| formula | symmetry | case | method | remark | result | experiment |
|---|---|---|---|---|---|---|
| GaAl₂As₂Sb | I4̄m2, #119 | - | LDA | - | lowest optical phonon at the zone centre (negative if imaginary) 65.30 cm⁻¹ | - |
| B1 MgO | - | applied [110]–[001] shear of +4.5% | rigid-ion Morse (force field) | - | energy relative to the unstrained cell 6.333 meV/atom; shear stress 4.735 GPa | - |
| rock-salt AlN | - | - | LDA | - | shear modulus (Hill average) 239.6 GPa; Young's modulus (Hill average) 557.8 GPa; elastic constant C11 483.5 GPa; elastic constant C12 173.3 GPa; elastic constant C44 320.7 GPa; highest zone-centre vibration of the computed cell 731.5 cm⁻¹ | AlN (P63mc): shear modulus = 137 GPa (ceramic, 298 K), Young's modulus = 310 GPa (ceramic, 99.8% pure) |
| marcasite FeS₂ | Pnnm, #58 | - | PBEsol | - | lattice constant a 4.370 Å; lattice constant b 5.338 Å; lattice constant c 3.347 Å; density 5.103 g/cm³; mean distance to the nearest neighbour 2.195 Å; mean distance from S to its 4 nearest neighbours 2.216 Å | a = 4.447, b = 5.429, c = 3.385 Å (marcasite, single crystal, 160 K, Pnnm setting, single-crystal X-ray diffraction, on the paper's own axes), density = 4.9 g/cm³ (marcasite) |
| InBN₂ | P4̄m2, #115 | - | PBEsol | - | elastic Debye temperature 650.2 K | - |
| ZnTe | F4̄3m, #216 | -1.5% (110) biaxial strain | PBE | - | hole mass (harmonic mean over directions) 0.207 m_e | unstrained ZnTe (F-43m): hole mass = 0.6 m_e (300 K) |
| face-centered cubic Pd | - | +1.5% (001) biaxial strain | PET-MAD-S 1.6 (machine-learned potential) | - | volume 15 Å³/atom | unstrained Pd (Fm-3m): volume = 14.71 Å³/atom (diffraction) |
| SrMg₂Sb₂ | P3̄m1, #164 | - | HSE06@PBE | - | calculated smallest direct gap 2.143 eV | - |
| NbSiAs | P4/nmm, #129 | +1% (001) biaxial strain | PBEsol | - | volume 16 Å³/atom | unstrained NbSiAs (P4/nmm): volume = 16.04 Å³/atom (diffraction) |
| AgCuSn2 | P-3m1 | - | PBEsol | - | elastic constant C13 56.35 GPa; elastic constant C33 135.9 GPa; elastic constant C44 40.80 GPa; Drude plasma energy (mean over directions) 7.474 eV; Drude plasma energy (in the basal plane) 8.038 eV; Drude plasma energy (along c) 6.192 eV | - |
| ZnSiN₂ | R3m, #160 | - | LDA | - | calculated band gap 0.8 eV | - |
| delafossite LaCuO2 | R-3m | - | PBEsol | doubtful | mean linear thermal expansion coefficient at 300 K 2.279 10⁻⁶/K | - |
| ordered In₀.₅Ga₀.₅N | R3̄m, #166 | - | SevenNet-l3i5 (machine-learned potential) | - | volume 11 Å³/atom | - |
| LaZn₅ | P6/mmm, #191 | - | LDA | - | density of states within about 0.2 eV of the Fermi level 0.381 states/eV per atom | - |
| Li | Im3̄m, #229 | - | PET-OMAD-S (machine-learned potential) | - | shear modulus (Hill average) 3.24 GPa; Young's modulus (Hill average) 9.00 GPa; elastic constant C11 13.54 GPa; elastic constant C12 13.12 GPa; elastic constant C44 9.83 GPa; Poisson's ratio (Hill average) 0.387 | shear modulus = 4 GPa (298 K, Hill average of elastic constants measured by nanoindentation), Young's modulus = 11.5 GPa (bcc), C11 = 13.5 GPa (bcc, 298 K), C12 = 11.7 GPa, C44 = 8.8 GPa (A2, single crystal, 298 K, adiabatic), Poisson's ratio = 0.36 (bcc, 298 K) |
| ordered Ta₀.₅Nb₀.₅Ag | P4/mmm, #123 | - | PBEsol | - | resistivity at 300 K 16 μΩ cm | - |
| 3C-SiC | F-43m | at 3 GPa | PBEsol | - | hole mass (harmonic mean over directions) 0.496 m_e | SiC (3C, F-43m) at ambient pressure: hole mass = 0.45 m_e |
| body-centered cubic Mo | - | applied [110]–[001] shear of +1.5% | PBE | - | density of states within about 0.2 eV of the Fermi level 0.634 states/eV per atom; mean Fermi velocity 7.814 10⁵ m/s; Drude plasma energy (mean over directions) 8.575 eV; resistivity times mean free path, ρλ (mean over directions) 6.038 10⁻¹⁶ Ω m²; energy relative to the unstrained cell 1.183 meV/atom; shear stress 1.632 GPa | Mo (Im-3m): product of resistivity and mean free path = 7.7 10⁻¹⁶ Ω m² (film, 295 K, by Fuchs' model, Fuchs-Sondheimer fit of resistivity against thickness); unstrained Mo (Im-3m): plasma energy = 7.46 eV (by Drude fit to optical constants) |
| fluorite-type SnO₂ | - | - | PET-OMAD-S (machine-learned potential) | - | volume 11 Å³/atom | SnO2 (P42/mnm): volume = 11.92 Å³/atom (diffraction) |
| HfZrNi₂Sn₂ | P4̄m2, #115 | - | PBEsol | - | shear modulus (Hill average) 81.85 GPa; Young's modulus (Hill average) 204.9 GPa; highest zone-centre vibration of the computed cell 239.8 cm⁻¹; energy of mixing from HfNiSn and ZrNiSn in the F-43m structure 0.297 meV/atom; Poisson's ratio (Hill average) 0.252; longitudinal speed of sound in a polycrystal 5.136 km/s | - |
| IrO2 | P42/mnm | - | PBEsol | - | lattice constant a 4.472 Å; lattice constant c 3.154 Å; density 11.81 g/cm³; mean distance to the nearest neighbour 1.953 Å | a = 4.49, c = 3.14 Å (rutile), density = 11.7 g/cm³ |
| TaTiAl₆ | Cmmm, #65 | - | PBE | - | formation energy -0.4 eV/atom | - |
| CdZn₂SeTe₂ | I4̄m2, #119 | - | PBEsol | - | formation energy -0.4 eV/atom | - |
| PdS | P4₂/mmc, #131 | - | PET-OMAD-S (machine-learned potential) | without LO-TO splitting | highest zone-center phonon 412 cm-1 | PdS (tetragonal PdS, P42/m): highest zone-centre phonon = 400.1 cm⁻¹ (ceramic, 10 K, Raman scattering) |
| CsCl-type CsBr | - | under 8 GPa | PET-OMAD-S (machine-learned potential) | without LO-TO splitting | highest zone-center phonon 129 cm-1 | CsBr (Pm-3m) at ambient pressure: highest zone-centre phonon = 76.39 cm⁻¹ (measured phonon dispersion) |
| B2 MgAu | Pm-3m | -2.4% uniaxial strain along [001] | PBEsol | - | resistivity at 300 K 6 μΩ cm | - |
| ordered Mg₀.₅Zn₀.₅ | Pmma, #51 | - | PBEsol | - | volume 17 Å³/atom | - |
| LiPt | P6̄m2, #187 | - | PET-OMAD-S (machine-learned potential) | - | volume 13 Å³/atom | volume = 13.62 Å³/atom (diffraction) |
| hexagonal La₂O₂S | - | - | PBEsol | - | calculated smallest direct gap 3.170 eV | - |
| ordered Sc₀.₅In₀.₅N | P4/mmm, #123 | applied [001]–[110] shear of +1.8% | PBEsol | - | bulk modulus 195 GPa | - |
| ordered Ge₀.₅Si₀.₅O₂ | Cmmm, #65 | - | r2SCAN | - | formation energy -2.4 eV/atom | - |
| LuAuSn | P63mc | - | PBEsol | - | density 12.31 g/cm³; mean distance to the nearest neighbour 2.813 Å; lattice constant a 4.597 Å; lattice constant c 7.232 Å; mean distance from the Lu site to its 14 nearest neighbours 3.287 Å | - |